Calculated properties

| crystal | symmetry | functional | formation enthalpy [eV per atom] | experiment |
|---|---|---|---|---|
| Zn3NiTe5 | P3 | r²SCAN+rVV10 | -0.39 | - |
| CuO | I4<sub>1</sub>/acd | r²SCAN+U+rVV10 | -0.77 | CuO (C2/c): formation enthalpy = -156 kJ/mol (298 K, NIST-JANAF thermochemical tables) |
| TaB<sub>6</sub> | P-3m1 | r2SCAN meta-GGA | -0.19 | - |
| Tl<sub>2</sub>TeO<sub>6</sub> | Pbcn | r²SCAN+rVV10 | -0.98 | - |
| TiCO<sub>3</sub> | P-1 | r²SCAN+U+rVV10 | -2.36 | - |
| TaFe<sub>2</sub>As<sub>3</sub> | Pmn2<sub>1</sub> | r²SCAN+rVV10 | -0.28 | - |
| ordered In<sub>0.4</sub>Ga<sub>0.6</sub>N | P3m1 | r2SCAN meta-GGA | -0.35 | - |
| ScTi<sub>4</sub>P<sub>5</sub> | Cmcm | r²SCAN+rVV10 | -1.37 | - |
| Cr<sub>7</sub>Ge | R-3m | r2SCAN meta-GGA | 0.02 | - |
| CaIr<sub>2</sub>O<sub>5</sub> | P2/m | r2SCAN meta-GGA | -1.50 | - |
| BaNi<sub>2</sub>HfO<sub>6</sub> | P1 | r²SCAN+U | -2.31 | - |
| NiSnTe3 | P3 | r²SCAN+rVV10 | -0.23 | - |
| Y<sub>2</sub>Cr<sub>2</sub>S<sub>5</sub> | P2<sub>1</sub> | r²SCAN+rVV10 | -1.72 | - |
| Ag<sub>2</sub>Se | Pnma | r²SCAN+rVV10 | -0.11 | Ag2Se (P212121): formation enthalpy = -42.8 kJ/mol (at 298 K, by solid-state galvanic cell measurements) |
| BaCo<sub>4</sub>F<sub>12</sub> | C2/m | r²SCAN+U | -2.55 | - |
| Fe<sub>4</sub>VSe<sub>5</sub> | P4/n | r²SCAN+rVV10 | -0.45 | - |
| SrV<sub>2</sub>H<sub>7</sub> | C2/c | r2SCAN meta-GGA | -0.40 | - |
| Ba<sub>2</sub>CuTe<sub>3</sub> | Cmcm | r2SCAN meta-GGA | -1.40 | - |
| Fe(CH<sub>6</sub>N<sub>3</sub>)<sub>2</sub>(SO<sub>4</sub>)<sub>2</sub>F | C2/c | r²SCAN+rVV10 | -0.90 | - |
| MgSc<sub>2</sub>WTe<sub>6</sub> | P1 | r²SCAN+rVV10 | -0.91 | - |
| K<sub>3</sub>Na<sub>2</sub>Sr<sub>3</sub>Nb<sub>4</sub>Mo<sub>4</sub>O<sub>24</sub> | C2 | r2SCAN meta-GGA | -2.66 | - |
| Sr<sub>2</sub>Y<sub>2</sub>CP<sub>2</sub> | P4/mmm | r2SCAN meta-GGA | -1.10 | - |
| TiC<sub>8</sub> | P6/mmm | r2SCAN meta-GGA | 0.12 | - |
| ZnSiO<sub>2</sub> | Ima2 | r2SCAN meta-GGA | -1.74 | - |
| ZrMnAs<sub>2</sub> | P-3m1 | r2SCAN meta-GGA | -0.70 | - |
| PtCu<sub>2</sub>Al<sub>2</sub> | I-42d | r²SCAN+rVV10 | -0.07 | - |
| NiPtS2 | P42/m | r²SCAN+rVV10 | -0.48 | - |
| ZrTi<sub>2</sub>Nb | Pbcm | r2SCAN meta-GGA | 0.04 | - |
| Sr2Au2BiAs | Pmma | r²SCAN+rVV10 | -0.92 | - |
| ordered Sc<sub>0.5</sub>In<sub>0.5</sub>N | R-3m | r2SCAN meta-GGA | -1.02 | - |
| Sr<sub>5</sub>As<sub>2</sub>S<sub>2</sub> | P2<sub>1</sub>/c | r²SCAN+rVV10 | -1.84 | - |
| FrMoO<sub>3</sub>F | Cmm2 | r²SCAN+rVV10 | -2.47 | - |